First-principles data

| compound | space group | theory | calculated energy gap [eV] | measured |
|---|---|---|---|---|
| tetragonal InKPt$_2$ | I$\bar{4}$2d | DFT (r2SCAN) | 0.0 | - |
| Hf2HgS | R-3m | hybrid DFT (HSE06) | 0.0 | - |
| α-Br$_3$CsPb | - | DD-r²SCANH with spin-orbit coupling | 1.6 | - |
| monoclinic InO$_5$Ra$_2$Y | P2$_1$/m | hybrid DFT (HSE06) | 3.5 | - |
| orthorhombic Cu$_2$O$_4$W | Fmm2 | DD-r²SCANH with spin-orbit coupling | 1.0 | Cu2O4W (P1): band gap = 1.97 eV (powder, diffuse reflectance) |
| tetragonal CoGaMgNi | P4/nmm | DFT (r2SCAN) | 0.0 | - |
| monoclinic AlBiO$_6$Sr$_2$ | C2/m | DFT (r2SCAN) | 1.4 | - |
| K2MnF4 | I4/mmm | hybrid DFT (HSE06) | 4.8 | - |
| orthorhombic Mo$_2$O$_7$Sr | Fmm2 | DFT (r2SCAN) | 1.6 | - |
| rhombohedral Bi$_2$InTe$_4$Tl | R$\bar{3}$m | hybrid DFT (HSE06) | 0.2 | - |
| cubic Ba$_2$NbO$_6$Y | Fm$\bar{3}$m | r²SCANh | 4.4 | band gap = 3.8 eV (powder, diffuse reflectance) |
| tetragonal CsI$_5$Pb$_2$ | I4/mcm | DFT-PBE | 1.9 | - |
| monoclinic BiBrHgO$_2$ | C2/c | hybrid DFT (HSE06) | 2.9 | - |
| cubic perovskite Br$_3$CdCs | Pm$\bar{3}$m | hybrid DFT (HSE06) | 1.9 | Br3CdCs (P63/mmc): optical gap = 4.1 eV (experimental value quoted from earlier work) |
| trigonal F$_2$Zn | P3$_2$21 | PBE0 | 7.3 | F2Zn (P42/mnm): band gap = 7.0 eV |
| orthorhombic Ba2SiO4 | Pnma | G0W0 with spin-orbit coupling | 7.5 | - |